According to DFT-LDA, MgCN2 (R-3m) has a volume of 10.4 Å³ per atom.

At the GGA-PBEsol level, HgN2 (C2/m, no. 12) (remark: doubtful) shows a calculated band gap of 0.66 eV.

According to r²SCAN+D3(BJ), CdSbO2F (P21/m) (+1% biaxial strain in the (100) plane, other dimensions held) (remark: without LO-TO splitting) has a top optical phonon of 668 cm⁻¹.

At the GGA-PBEsol level, Sn3Ge4C (P3m1, no. 156) (under uniaxial strain of +2% in the [0001] direction) shows an energy relative to the unstrained cell of 4.082 meV/atom and a uniaxial stress, positive in tension of 2.586 GPa.

At the GGA-PBEsol level, Au4Mg3In5 (P-43m, no. 215) shows a lowest optical phonon at the zone centre (negative if imaginary) of 62.77 cm⁻¹.

According to r²SCAN+D3(BJ), Mg8Cu2AlZn (P422, no. 89) (under uniaxial strain of +1% in the [001] direction) has a volume of 18.5 Å³ per atom.

According to GGA-PBEsol, MnRu (Pmma, no. 51) has a volume of 11.9 Å³ per atom.

At the HSE level, SrPtGa2Si (I4mm, no. 107) shows a density of states within about 0.2 eV of the Fermi level of 0.337 states/eV per atom.

At the r²SCAN level, Pd5PtCu2 (I4/mmm, no. 139) shows a volume of 14.2 Å³ per atom.

According to DFT-LDA, InAl3P2Sb2 (Cmm2, no. 35) has a mean electron mass of 0.15 electron masses.

At the r²SCAN+SOC level, D019 Fe3Ga (P63/mmc, no. 194) shows a density of states within about 0.2 eV of the Fermi level of 0.543 states/eV per atom, a largest spin moment on one atom of 2.491 μB and a largest orbital moment on one atom, in size of 0.044 μB. Measurements on Fe3Ga (Fm-3m) find an ordered moment of 2.18 μB (for Fe, 298 K, site D).

According to PET-OMAD-S (machine-learned potential), Ga2AlBN4 (P-42m, no. 111) has a shear modulus (Hill average) of 137.0 GPa, a Young's modulus (Hill average) of 340.8 GPa, an elastic constant C11 of 357.1 GPa, an elastic constant C12 of 156.7 GPa, an elastic constant C13 of 160.8 GPa and an elastic constant C33 of 322.1 GPa.

According to r²SCAN, RhNi2Al3 (P4/mmm) has a resistivity from phonons at 300 K (in the basal plane) of 8.300 μΩ cm, a resistivity from phonons at 300 K (along c) of 8.650 μΩ cm, an electron-phonon coupling constant λ of 0.263 and an electrons' mean free path at 300 K of 17.90 nm.

According to rVV10, manganese disulphide (R-3m, no. 166) has a lowest optical phonon at the zone centre (negative if imaginary) of 239.8 cm⁻¹.

At the GGA-PBEsol level, rubidium tribromide (P-1, no. 2) shows a lowest optical phonon at the zone centre (negative if imaginary) of 18.96 cm⁻¹.

According to PET-OMAD-S+D3(BJ) (machine-learned potential), TiRhAs (F-43m, no. 216) has a volume of 16.0 Å³ per atom. When TiRhAs (Pnma) is measured, the volume is 14.88 Å³/atom (diffraction).

At the GGA-PBEsol level, Na2SrPbCl6 (R3, no. 146) shows a volume of 28.2 Å³ per atom.

According to HSE, Ta3Cu2 (I4/mmm, no. 139) has an elastic constant C33 of 291.5 GPa, an elastic constant C44 of 78.39 GPa, a Poisson's ratio (Hill average) of 0.324, a longitudinal speed of sound in a polycrystal of 4.510 km/s, a transverse speed of sound in a polycrystal of 2.300 km/s and an elastic Debye temperature of 306.4 K.

According to HSE, MgNiO2 (I41/amd, no. 141) (remark: not the ground state; without LO-TO splitting) has a top optical phonon of 517 cm⁻¹.

According to HSE, barium carbonate (Imm2, no. 44) has a volume of 16.2 Å³ per atom. When BaCO3 (Pnma) is measured, the volume is 15.19 Å³/atom (diffraction).

At the MS-PBEl level, RhAg (Pm-3m, no. 221) shows an energy of formation of 0.49 eV per atom.

According to r²SCAN+SOC, NaGaSnS4 (I-4, no. 82) has a hole mass (harmonic mean over directions) of 0.941 m_e.

At the r²SCAN+D3(BJ) level, IrGeSe4 (P-1, no. 2) shows a volume of 21.6 Å³ per atom.

According to GGA-PBEsol, SrCaIn4O8 (F-43m) has a lowest optical phonon at the zone centre (negative if imaginary) of 91.25 cm⁻¹, a mean electronic relative permittivity of 4.123, a long-wavelength refractive index (mean over directions) of 2.031 and a birefringence (extraordinary less ordinary index) of 0.000.